r²SCAN+rVV10 predicts that rhombohedral Bi2GeTe4 (R-3m) (at p = 8 GPa) has an atomic volume of 28 Å³/atom. Measurements on Bi2GeTe4 (R-3m) at ambient pressure find a volume of 29.61 Å³/atom (diffraction).
MACE-MPA-0 (machine-learned potential) gives orthorhombic strontium bismuth niobium oxide Sr2BiNbO6 (Pmm2) an atomic volume of 18 Å³/atom.
r2SCAN meta-GGA predicts that hexagonal Hf3N3P5Sn3 (P-6) has an atomic volume of 23 Å³/atom.
PET-OMAD-S (machine-learned potential) gives rhombohedral SSeSn2 (R-3m) (R-3m atomic arrangement with 38% mixed pairs) an atomic volume of 25 Å³/atom.
LAK gives ReO3-type tungstic oxide an atomic volume of 14 Å³/atom. Experiment gives WO3 (P21/c) a volume of 13.24 Å³/atom (diffraction).
DFT-LDA predicts that Co4Al3Fe (Im-3m) has an atomic volume of 11 Å³/atom.
r2SCAN meta-GGA predicts that monoclinic GePd2Pt2Si3 (Pm) has an atomic volume of 15 Å³/atom.
MACE-MPA-0 (machine-learned potential) predicts that rhombohedral GeO6SnZn2 (R3) ((0001)-plane biaxial strain: +0.75%) has an atomic volume of 11 Å³/atom.
DFT (PBEsol) predicts that rhombohedral zirconium niobium carbide Zr3NbC4 (R-3m) ((0001)-plane biaxial strain: +1%) has an atomic volume of 12 Å³/atom.
SevenNet-0 (machine-learned potential) predicts that tetragonal potassium lanthanum ruthenium oxide KLaRu2O6 (P4/mmm) (-2.4% uniaxial strain parallel to [001]) has an atomic volume of 13 Å³/atom.
r2SCAN meta-GGA gives hexagonal potassium lithium sulfide K5LiS3 (P-62m) an atomic volume of 31 Å³/atom.
PET-OMAD-S (machine-learned potential) gives trigonal HgPb2S2Te (P3m1) an atomic volume of 30 Å³/atom.
DFT (PBE) predicts that monoclinic indium gallium antimonide In3GaSb4 (Pm) has an atomic volume of 35 Å³/atom.
SevenNet-l3i5 (machine-learned potential) gives trigonal CrPSbTi (P3m1) (at p = 2 GPa) an atomic volume of 17 Å³/atom.
DFT (PBE) gives tetragonal iron (I4/mmm) an atomic volume of 11 Å³/atom. In experiments on Fe (Im-3m), the volume is 11.70 Å³/atom (8 K, diffraction).
DFT (PBEsol) gives spinel CuRh2Se4 an atomic volume of 19 Å³/atom.
PET-OMAD-S (machine-learned potential) gives tetragonal lithium indium oxide (+1% uniaxial strain parallel to [001]) an atomic volume of 11 Å³/atom.
DFT-LDA gives tetragonal O2SeSrTa (P4/mmm) an atomic volume of 17 Å³/atom.
r2SCAN meta-GGA predicts that InF3 (P-3m1) has an atomic volume of 13 Å³/atom. Experiment gives InF3 (R-3c) a volume of 15.19 Å³/atom (diffraction).
DFT (PBE) predicts that orthorhombic molybdenum tungsten silicide Mo3WSi8 (Immm) ((010)-plane biaxial strain: +1.5%) has an atomic volume of 14 Å³/atom.
DFT (PBEsol) predicts that rhombohedral scandium indium nitride Sc3InN4 (R-3m) (+0.8% uniaxial strain parallel to [0001]) has an atomic volume of 12 Å³/atom.
DFT (PBE) gives trigonal cadmium mercury telluride CdHgTe2 (P3m1) an atomic volume of 37 Å³/atom.
SevenNet-l3i5 (machine-learned potential) gives tetragonal platinum mercury phosphide Pt5HgP (P4/mmm) ((001)-plane biaxial strain: +3.6%) an atomic volume of 17 Å³/atom.
r2SCAN meta-GGA gives trigonal rubidium hexafluorotitanate (P-3m1) an atomic volume of 16 Å³/atom.
PET-MAD-S 1.6 (machine-learned potential) gives TaNbCo6 (P-6m2) (-2.4% biaxial strain in the (0001) plane) an atomic volume of 11 Å³/atom.
DFT (PBE) gives Be3HgO4 (Amm2) an atomic volume of 10 Å³/atom.
DFT (PBEsol) gives TiO2-II (Pbcn) (-1.2% biaxial strain in the (010) plane) an atomic volume of 10 Å³/atom. When unstrained TiO2 (P42/mnm) is measured, the volume is 10.38 Å³/atom (diffraction).
GFN1-xTB (tight binding) predicts that trigonal C7Ge5 (P3m1) has an atomic volume of 12 Å³/atom.
PET-MAD-S 1.6+D3(BJ) (machine-learned potential) gives Se (P3221) an atomic volume of 29 Å³/atom. In experiments on Se (P21/c), the volume is 30.28 Å³/atom (diffraction).
DFT (PBE) predicts that rhombohedral lithium hafnium oxide Li8HfO6 (R-3) has an atomic volume of 9 Å³/atom.
revTPSS gives TaWMoAs3 (P3m1) an atomic volume of 16 Å³/atom.
DFT (PBE) gives trigonal intermetallic CoAg2Cu5 (P3m1) (-1.5% uniaxial strain parallel to [1-100]) an atomic volume of 13 Å³/atom.